According to LDA, hexagonal La2O2S (+3% biaxial strain in the (0001) plane) has a theoretical band gap of 2.9 eV.

According to r2SCAN0, vacancy-ordered double perovskite Cs2TeBr6 (-0.75% uniaxial strain along [001]) has a theoretical band gap of 3.6 eV. Experiment gives unstrained Cs2TeBr6 (Fm-3m) an optical gap of 2.68 eV (powder, UV-visible absorption).

According to r²SCAN, tetragonal CaMgGe2P4 (space group I-4) has a theoretical band gap of 1.3 eV.

At the PBEsol+DMFT level, tetragonal BaPbTiNbO6 (space group I4/mmm) (at 3 GPa) shows a theoretical band gap of 0.0 eV.

According to rev-vdW-DF2, trigonal TiMo3S6Te2 (space group P3m1) (+1.6% biaxial strain in the (0001) plane, other dimensions held) has a theoretical band gap of 0.0 eV.

At the GGA-PBEsol level, monoclinic Ag4AuIn3 (space group P2/m) shows a theoretical band gap of 0.0 eV.

According to HSE06, monoclinic RbAuCl4 (space group C2/c) has a theoretical band gap of 3.2 eV. In experiments on it, the optical gap is 2.37 eV (layered ABX4 type, monoclinic, powder absorption spectroscopy).

At the HSE06 level, trigonal In3GaPAs3 (space group P3m1) (+0.75% biaxial strain in the (0001) plane) shows a theoretical band gap of 0.5 eV.

At the evGW@r2SCAN level, AgS2TaO7 (space group Cmcm) shows a theoretical band gap of 5.4 eV.

According to r²SCAN, rhombohedral VWTa2C4 (space group R-3m) has a theoretical band gap of 0.0 eV.

At the r²SCAN level, monoclinic InBiSb2S3Te3 (space group Cm) (Cm order with 100% unlike pairs) shows a theoretical band gap of 0.6 eV.

At the M06-HF level, CuHg2AlSe4 (space group Cm) (-1% uniaxial strain along [001]) shows a theoretical band gap of 5.7 eV.